First-principles data

Within PET-MAD-S 1.6 (machine-learned potential), ZrAgIn in P-62m, No. 189 is found to have a V/N of 20 Å³/atom.
Al3NiCu2 in P4mm was studied in PBEsol, where its V/N equals 13 Å³/atom.
Within PBEsol, MgNi8 in I4/mmm, No. 139 (FM state) is found to have a V/N of 11 Å³/atom.
Within AM05, rock-salt thallous chloride (biaxially strained by +2% in the (110) plane) is found to have a V/N of 34 Å³/atom. As measured, unstrained TlCl (Pm-3m) has a volume of 29.68 Å³/atom (diffraction).
Within PET-OMat-S (machine-learned potential), 6H-zinc(II) sulfide (biaxially strained by -2% in the (10-10) plane) is found to have a V/N of 20 Å³/atom. Experiment gives unstrained ZnS (4-layer polytype, P63mc) a volume of 19.81 Å³/atom (diffraction).
Within r²SCAN+rVV10, Au4CoGa in Cmmm is found to have a V/N of 16 Å³/atom.
Within LDA, MgPbSe2 in I-42d, No. 122 is found to have a V/N of 31 Å³/atom.
TiNi3SiGe in P-6m2, No. 187 (pressurized to 6 GPa) was studied in vdW-DF2, where its V/N equals 13 Å³/atom.